Computed values

Ag₂GaS₄Sc [I-4] by MS-B86bl → hole conductivity effective mass (directional harmonic mean) 2.257 m₀
Al₃BN₂P₂ [P-4m2] by r2SCAN meta-GGA → atomic volume 13 Å³ per atom
NbSi₄V₂W [Pmm2], on the lattice of NbWTi2Si4 by BEEF-vdW → electronic density of states near the Fermi level (within about 0.2 eV) 0.734 states/eV per atom
Cu₂GaSe₄Tl [I-42m] by HSEsol → calculated minimum vertical band gap 0.309 eV
HgMgTe₂ [Pmn2₁] by BLYP (remark: doubtful: the gap is so narrow that the bands may be inverted) → hole conductivity effective mass (directional harmonic mean) 0.089 m₀
In₂NP [P3m1], +1.5% biaxial strain in the (0001) plane by r2SCAN meta-GGA → calculated band-gap energy 0.0 eV
Ru3Ni2Al5 [P4/mmm] by MACE-MPA-0 (machine-learned potential) (remark: without LO-TO splitting) → ω_max(Γ) 339 cm^-1
BaSn₂Te₃ [P-3m1] by DFT (PBEsol) (remark: without LO-TO splitting) → ω_max(Γ) 133 cm^-1
Fe₃In₄RuSc₄ [Imm2] by BEEF-vdW (remark: doubtful: it includes the strain energy of another functional's geometry) → formation energy referenced to the I4mm phases of ScRuIn and ScFeIn 9.288 meV atom⁻¹
Cs₃Na₂P₂Rb [P3m1] by HSE06 hybrid DFT (remark: doubtful: it relaxed to a cell whose proportions differ from the given one's by over 8%) → frequency of the lowest Γ-point optical mode (negative values denote imaginary frequencies) 16.97 cm^-1
CuP₂Y [I-4m2] by HSE06 hybrid DFT → atomic volume 18 Å³ per atom; vs lab value: CuP2Y (Cmme): volume 17.13 Å³/atom (diffraction)
S₅SeSnZr₂ [P3m1] by r2SCAN+D3(BJ) → frequency of the lowest Γ-point optical mode (negative values denote imaginary frequencies) 23.28 cm^-1